[PBE+U] strontium manganese oxide (SrMn₃O₇) (#59): formation energy = -1.86 eV per atom
[EAM (force field)] intermetallic PtAu (#166): ΔE relative to Pm = 41.53 meV/atom
[DFT-PBE] intermetallic FePtPdNi (#47), at a pressure of 16 GPa: longest Ni–neighbour distance in the first coordination sphere = 2.667 Å, volume change = -6.747 %
[HSE06@PBE] SnGe₄SiN₈ (#6): calculated energy band gap = 3.29 eV
[PBE+D3(BJ)] tin cadmium oxide (SnCdO₂) (#129), at the lattice parameters of SnMgO₂: calculated energy band gap = 0.62 eV
[DFT-PBE] Zn₂SSe (#156): formation energy = -0.74 eV per atom
[DFT-PBEsol] CdZn4STe4 (Imm2): average volume per atom = 28.0 Å3/atom
[DFT-PBE] SnSi₄C₅ (#160), at a pressure of 3 GPa: a = 3.177 Å, c = 39.22 Å, volumetric mass density = 4.229 g/cm^3, ⟨d_NN⟩ = 1.901 Å, shortest C nearest-neighbour distance = 1.842 Å, longest C–neighbour distance in the first coordination sphere = 2.058 Å
[DFT-PBE] Al₃BAs₄ (#215): average volume per atom = 21.0 Å3/atom
[PET-MAD-S 1.6 (machine-learned potential)] wurtzite zinc sulphide: average volume per atom = 19.6 Å3/atom; vs expt.: volume = 19.81 Å³/atom (diffraction)
[MACE-MPA-0 (machine-learned potential)] hafnium zirconium nitride (HfZr₃N₄) (#221): longitudinal sound velocity v_l (polycrystalline) = 6.979 km s⁻¹, v_t (polycrystal) = 3.785 km s⁻¹, Θ_D (elastic) = 547.9 K
[HSE06@PBE] GeSi₅N₈ (#166), ε_biax = -3% in the (0001) plane: calculated energy band gap = 3.98 eV